Computed values

1. Zn6La2Ge3 (P-62m, No. 189): r2SCAN average linear thermal expansivity at room temperature 16.6 10⁻⁶/K, full-QHA average linear expansion coefficient α at room temperature 18.3 10⁻⁶/K, electronic contribution to the CTE 0.1 10⁻⁶/K, mode-averaged Grüneisen parameter ⟨γ⟩ at room temperature 1.92, isochoric temperature derivative of pressure at room temperature 4.0 MPa/K, relative volume increase due to zero-point motion 0.47 % of volume
2. vacancy-ordered double perovskite Cs2TeBr6, conduction electrons: HSE06+SOC largest ratio of power factor to scattering time at room temperature 11 ×10¹⁰ W/(m K² s), largest ratio of power factor to scattering time at 600 K 26 ×10¹⁰ W/(m K² s), largest ratio of power factor to scattering time at 900 K 34 ×10¹⁰ W/(m K² s)
3. BeS (R3m, No. 160): r2SCAN (remark: signs depend on the cell's orientation) piezoelectric strain coefficient d15 1.7 pC/N, piezoelectric strain coefficient d22 -0.9 pC/N, piezoelectric strain coefficient d31 0.8 pC/N, piezoelectric strain coefficient d33 -1.6 pC/N
4. full-Heusler GaMnCo2: r2SCAN largest phonon frequency in the Brillouin zone 305 cm^-1, average phonon frequency ⟨ω⟩ 215 cm^-1, TD derived from the average phonon frequency 413 K, largest phonon band gap 0 cm^-1, zero-point energy (ZPE) 40.0 meV per atom, specific heat at constant volume at 298 K 0.374 kJ/(kg K); vs observed: Debye temperature 360 K (L21 full Heusler, single crystal, calorimetric, specific heat)
5. ordered CuGaTe0.5S1.5 (C2, No. 5): r2SCAN energy above the convex hull 42 meV per atom, energy of cohesion 3.65 eV atom⁻¹, volumetric mass density 4.95 g/cm^3, SOC-corrected formation energy -0.576 eV atom⁻¹
6. Mo3Nb2Ta (P4/mmm, No. 123): PBEsol+SOC plasma frequency along the a axis 8.1 eV, plasma energy along the c axis 7.3 eV
7. Zn2BiSbO6 (R3, No. 146): HSE06 ion-clamped dielectric constant 4.31, index of refraction (n) 2.08, birefringence δ 0.019, sub-bandgap reflectance 0.122, electronic contribution to the polarizability 16.5 Å³ per formula unit
8. GaSb (P42/mnm, No. 136): r2SCAN and r2SCAN+rVV10 (remark: has imaginary modes) ion-clamped dielectric constant 13.5, phonon contribution to the static permittivity 1.04, index of refraction (n) 3.67, birefringence δ 0.179, sub-bandgap reflectance 0.327, electronic contribution to the polarizability 11.6 Å³ per formula unit; vs observed: GaSb (F-43m): electronic permittivity 14.44 (300 K, reflectance and oscillator fit); GaSb (zincblende, F-43m): refractive index 4 (at 1700 nm, near band-gap wavelength)
9. ZnCN2 (R-3m), electrons: r2SCAN+SOC largest ratio of power factor to scattering time at room temperature 11 ×10¹⁰ W/(m K² s), largest ratio of power factor to scattering time at 600 K 31 ×10¹⁰ W/(m K² s), largest ratio of power factor to scattering time at 900 K 56 ×10¹⁰ W/(m K² s)
10. 2H-AgCoO2 (P63/mmc), at 300 K: r2SCAN+U third-order force as a percentage of the second-order force for classical thermal displacements 14, 4ph percentage of the scattering rate of heat-carrying modes 9, percentage of lattice thermal conductivity from wave-like tunnelling 0.00
11. beta-ZnCePO, for T = 300 K: r2SCAN upper cut-off frequency enclosing 50% of the integrated spectral thermal conductivity κ(ω) for 100 nm grains 77 cm^-1, upper cut-off frequency enclosing 90% of the integrated spectral thermal conductivity κ(ω) for 100 nm grains 134 cm^-1
12. SeO2 (P212121, No. 19): r2SCAN and r2SCAN+rVV10 largest linear electro-optic coefficient 7.95 pm/V, (n³r)_max 60.0 pm/V, highest n³r normalized by the relative permittivity in the field direction 5.84 pm/V